{"formula": "Tl5Te2Br", "sg": "I4/mcm", "xc": "GW (G₀W₀@r2SCAN)", "theoretical largest spacing between adjacent energy levels near the Fermi level [eV]": 0.500, "theoretical highest occupied to lowest unoccupied eigenvalue gap [eV]": 0.500}
{"formula": "tetragonal HgZn4S5", "sg": "I-4", "case": "neutral interstitial H atom (H(i)), 30-atom cell", "xc": "HSE06", "theoretical largest spacing between adjacent energy levels near the Fermi level [eV]": 1.813, "theoretical highest occupied to lowest unoccupied eigenvalue gap [eV]": 0.353, "total spin magnetic moment of the cell [μ_B]": 1, "highest spin moment of any atom [μ_B]": 0.092}
{"formula": "two-layer pseudowollastonite (CaSiO3)", "case": "Hf incorporated on the Ca sublattice (Hf(Ca)) (site 2 of 2), 1 in 6", "xc": "r2SCAN", "theoretical largest spacing between adjacent energy levels near the Fermi level [eV]": 4.569, "theoretical highest occupied to lowest unoccupied eigenvalue gap [eV]": 0.447}
{"formula": "tetragonal KCuH2", "sg": "I-42d", "case": "neutral K vacancy (V(K)), 32-atom cell", "xc": "r2SCAN", "theoretical largest spacing between adjacent energy levels near the Fermi level [eV]": 2.620, "theoretical highest occupied to lowest unoccupied eigenvalue gap [eV]": 0.000}
{"formula": "monoclinic As2Se3", "sg": "C2/m", "xc": "LMBJ", "theoretical largest spacing between adjacent energy levels near the Fermi level [eV]": 0.903, "theoretical highest occupied to lowest unoccupied eigenvalue gap [eV]": 0.903, "measured": "As2Se3 (amorphous): optical gap = 1.76 eV (298 K, Tauc gap)"}
{"formula": "kesterite Cu2ZnSnS4", "xc": "DSH", "theoretical largest spacing between adjacent energy levels near the Fermi level [eV]": 1.687, "theoretical highest occupied to lowest unoccupied eigenvalue gap [eV]": 1.687}
{"formula": "β-TaNO", "sg": "P21/c", "case": "Mg incorporated on the Ta sublattice (Mg(Ta)), 1 in 8", "xc": "HSE03", "remark": "doubtful: the cells may be in different spin or electronic states, so their differences needn't come from the stated change", "theoretical largest spacing between adjacent energy levels near the Fermi level [eV]": 1.208, "theoretical highest occupied to lowest unoccupied eigenvalue gap [eV]": 1.208, "measured": "undoped TaNO (P21/c): band gap = 2.37 eV (powder, optical)"}
{"formula": "stannite-type Cu2HgSiTe4", "case": "Mn incorporated on the Hg sublattice (Mn(Hg)), 1 in 4", "xc": "r2SCAN", "theoretical largest spacing between adjacent energy levels near the Fermi level [eV]": 0.230, "theoretical highest occupied to lowest unoccupied eigenvalue gap [eV]": 0.230}
{"formula": "Zn2SnGeN4", "sg": "I-4", "xc": "HSE06", "theoretical largest spacing between adjacent energy levels near the Fermi level [eV]": 2.038, "theoretical highest occupied to lowest unoccupied eigenvalue gap [eV]": 2.038}
{"formula": "cubic pyrochlore Ca2Ta2O7", "case": "S incorporated on the O sublattice (S(O)) (next to 2 Ta), 1 in 28", "xc": "r2SCAN+D3(BJ)-ATM", "theoretical largest spacing between adjacent energy levels near the Fermi level [eV]": 2.213, "theoretical highest occupied to lowest unoccupied eigenvalue gap [eV]": 2.213}
{"formula": "chalcopyrite AgAlS2", "case": "Bi incorporated on the Ag sublattice (Bi(Ag)), 1 in 8", "xc": "HSE06", "theoretical largest spacing between adjacent energy levels near the Fermi level [eV]": 1.338, "theoretical highest occupied to lowest unoccupied eigenvalue gap [eV]": 1.181, "measured": "AgAlS2 (I-42d): band gap = 3.19 eV (the energy of the direct band-edge exciton, at 300 K, by thermoreflectance spectroscopy, on a single crystal)"}
{"formula": "Co2P2O7", "sg": "P21/c", "xc": "r2SCAN+rVV10", "remark": "not the ground state", "theoretical largest spacing between adjacent energy levels near the Fermi level [eV]": 1.722, "theoretical highest occupied to lowest unoccupied eigenvalue gap [eV]": 1.722}